Simulation summary

formula; space group; case; experimental value; method; remark; result
ZrS2 (zirconium disulphide); -; two-dimensional crystal, in-plane strain: -1.5%, biaxial; -; DFT (LDA); -; lowest zone-centre optic mode frequency (negative when imaginary) 161.3 cm-1
gamma-copper monoiodide; -; +2% biaxial strain parallel to (111); -; PET-MAD-S 1.6 (machine-learned potential); -; "strain energy 5.476 meV/atom; average in-plane stress (tensile positive) 1.583 GPa"
K2HF; P4/mmm, no. 123; +3% biaxial strain parallel to (110); -; DFT-PBEsol; -; "lattice parameter a 3.869 Å; cell length c 5.570 Å; density ρ 1.957 g/cc; avg. NN distance rNN 2.678 Å; d_min(H–first shell) 2.678 Å; first-shell H bond distance (max.) 2.792 Å"
Tb5CoBi3; P63/mcm, no. 193; -; -; DFT-PBE; 4f levels left out; calculated gap between occupied and unoccupied bands at the sampled k-points (may overestimate the band gap, reported as 0 below 0.1 eV) 0.00 eV
spinel tritin tetranitride; Fd-3m, no. 227; P = 6 GPa; -; DFT-PBEsol; -; volume 13 Å3/atom
CrMnCl6; R3; -; -; rev-vdW-DF2; -; formation energy per atom -1.2 eV per atom
MnCoPdNi; Pmm2, no. 25; +2% biaxial strain parallel to (010); -; DFT (LDA); -; "density of states within about 0.2 eV of the Fermi energy 1.119 states/eV per atom; ⟨vF⟩ 2.084 10⁵ m/s; spin polarization ratio near the Fermi energy -29.11 %; largest local spin magnetic moment μ_spin 3.114 Bohr magnetons"
Al4AsP3; P-43m, no. 215; +1.5% biaxial strain parallel to (111), zero out-of-plane strain; -; PBE0; -; calculated smallest direct gap 2.652 eV
tetradymite-type Bi2Se2Te; -; -; density 7.94 g/cm³ (skippenite, calculated from X-ray cell), a = 4.183, c = 29.137 Å (tetradymite-type); rev-vdW-DF2; -; "density ρ 7.593 g/cc; avg. NN distance rNN 2.969 Å; lattice parameter a 4.263 Å; cell length c 29.33 Å; mean Bi-site bond distance (CN = 6) 3.074 Å"
WFe2B3; Cmcm, no. 63; -; -; DFT-r2SCAN; doubtful: it includes the strain energy of another functional's geometry; formation energy per atom -0.1 eV per atom
AlSb (aluminium antimonide); F-43m, no. 216; -; highest zone-centre phonon 319 cm⁻¹ (infrared reststrahlen reflectivity); PBE+D3; without LO-TO splitting; top zone-centre optical mode 309 cm-1
MgSiAs2 (magnesium silicon arsenide); Pna21, no. 33; -; -; PET-OMAD-S (machine-learned potential); -; bulk modulus K 59 GPa
w-BN; P63mc; -1.2% uniaxial strain along [1-100]; BN (hexagonal (layered), P63/mmc): smallest direct gap 6.42 eV (film, 300 K, photocurrent excitation spectroscopy); DFT-PBE; -; calculated smallest direct gap 8.233 eV
chalcopyrite zinc silicon diarsenide; -; -; -; DFT-PBEsol; without LO-TO splitting; top zone-centre optical mode 392 cm-1
Mg2TiSiO6; Cm, no. 8; -; -; DFT-r2SCAN; doubtful; lattice parameter a 12.84 Å
HfZrSe2Te2; -; two-dimensional crystal, in-plane strain: +3.6%, biaxial; -; DFT (LDA); -; "density of states within about 0.2 eV of the Fermi energy 0.137 states/eV per atom; strain energy 20.26 meV/atom; avg. in-plane σ2D (tension > 0) 2.170 N/m"
Os2BSb; P21, no. 4; -; -; SevenNet-l3i5 (machine-learned potential); doubtful: it relaxed to a cell whose proportions differ from the given one's by over 8%; formation energy per atom 0.2 eV per atom
Mo4Se5S3; Cm; +1% uniaxial strain along [010]; -; GFN1-xTB (tight binding); doubtful; electron effective mass m* 0.92 m_e
CdNi3O4; C2/m, no. 12; under +2.25% shear between [100] and [001]; -; DFT-PBEsol; -; "density of states within about 0.4 eV of the Fermi energy 0.353 states/eV per atom; largest local spin magnetic moment μ_spin 1.440 Bohr magnetons; strain energy 0.300 meV/atom; shear stress σs 0.477 GPa"
BaPbZr2O6; Pmm2, no. 25; +1.5% biaxial strain parallel to (001); -; DFT (LDA); -; "first-shell O bond distance (max.) 2.125 Å; strain perpendicular to the (001) plane -1.008 %"
Co3Ni4Cu3; P3m1, no. 156; -2% biaxial strain parallel to (0001); -; MACE-MPA-0 (machine-learned potential); -; "strain energy 11.76 meV/atom; average in-plane stress (tensile positive) -8.904 GPa"
Ba4GaTaO8; C2/m, no. 12; -; -; DFT-PBEsol; doubtful; electron effective mass m* 1.37 m_e
Nb5CN4; R-3m; at 10 GPa; -; DFT (LDA); -; density of states within about 0.2 eV of the Fermi energy 0.411 states/eV per atom
CdCu3O4; P3m1, no. 156; -; -; DFT-PBE; -; volume 13 Å3/atom